First-principles data

monoclinic SnWSe4 (space group C2/m, monoclinic) by rVV10 -> volume 25.1 Å^3/atom
monoclinic Cd2Hg3S2Se3 (space group Cm, monoclinic), -2.4% isotropic strain within the (100) plane by DFT-HSE06 -> theoretical minimum direct band gap 0.604 eV
orthorhombic Ru7Pt (space group Fmm2, orthorhombic), uniaxial [010] strain of +1% by DFT-PBEsol -> volume 13.6 Å^3/atom
triclinic C7H11NO5 (space group P-1, triclinic), uniaxial strain ∥ [010]: +2%, transverse dimensions constant by rVV10 (remark: doubtful) -> hole effective mass m_h* harmonically averaged over directions 7.376 m0
WSe2 (space group P-6m2) by r2SCAN+D3(BJ) -> theoretical minimum direct band gap 1.668 eV [expt.: WSe2 (P63/mmc): smallest direct gap 1.69 eV (as the energy of the A exciton, extrapolated to 0 K, by reflectance contrast spectroscopy, on a flake 20 nm thick)]
monoclinic NiAgCu2 (space group P2/m, monoclinic), -1% isotropic strain within the (100) plane by DFT-r2SCAN -> electronic DOS in a window of about ±0.2 eV centered on the Fermi energy 0.488 states/eV per atom, Fermi velocity averaged over the Fermi surface 5.253 10⁵ m/s, E_strain 2.476 meV/atom, mean biaxial stress (tension positive) -2.968 GPa
cubic HfWMn4 (space group F-43m, cubic) by DFT-PBEsol (remark: doubtful: the average over energy may be far from the value at the Fermi level itself, and can even change the other way) -> electronic DOS in a window of about ±0.2 eV centered on the Fermi energy 1.606 states/eV per atom
monoclinic Pb2SnZnTe4 (space group Pm, monoclinic) by PET-OMat-S (machine-learned potential) (remark: without LO-TO splitting) -> maximum zone-center phonon frequency (no LO-TO splitting) 182 1/cm